Simulation summary

r2SCANh predicts that GeO48Pb15Sb8Tm8 (P1) has an atomic volume of 14.0 Å³ per atom. r2SCAN gives Co15GaB16 (Cm) an atomic volume of 7.7 Å³ per atom. r2SCAN predicts that EuAl2Se4 (Cccm) has an atomic volume of 26.5 Å³ per atom. r2SCAN predicts that FeLa17O36Sn6 (P1) has an atomic volume of 17.2 Å³ per atom. r2SCAN predicts that Ga2MgSe4 (I-4) has an atomic volume of 25.6 Å³ per atom. r2SCAN predicts that IrLaO4 (P21/c) has an atomic volume of 13.3 Å³ per atom. HSE06 predicts that Co2FeO4 (Imma) has an atomic volume of 10.0 Å³ per atom. r2SCAN+rVV10 predicts that BaCuSiTe3 (Pc) has an atomic volume of 31.0 Å³ per atom. r2SCAN+rVV10 gives ordered Cd0.75Zn0.25S (P-43m) an atomic volume of 23.4 Å³ per atom. r2SCAN gives O48Pb16RuTi3Zr12 (P1) an atomic volume of 14.1 Å³ per atom. r2SCAN+rVV10 predicts that Bi5S2Se5 (C2/m) has an atomic volume of 28.0 Å³ per atom. r2SCAN+U predicts that O48RhSc11W12 (P2/m) has an atomic volume of 11.6 Å³ per atom. r2SCAN predicts that YMn2Si2 (I4/mmm) has an atomic volume of 15.8 Å³ per atom. HSE06+D3 gives CuGaHg2Te4 (I-42m) an atomic volume of 29.7 Å³ per atom. r2SCAN predicts that In4Ta11 (P2/m) has an atomic volume of 18.7 Å³ per atom. Experiment gives ScSb (Fm-3m) a volume of 25.05 Å³/atom (diffraction). r2SCAN predicts that rock-salt ScSb (Fm-3m) has an atomic volume of 25.5 Å³ per atom.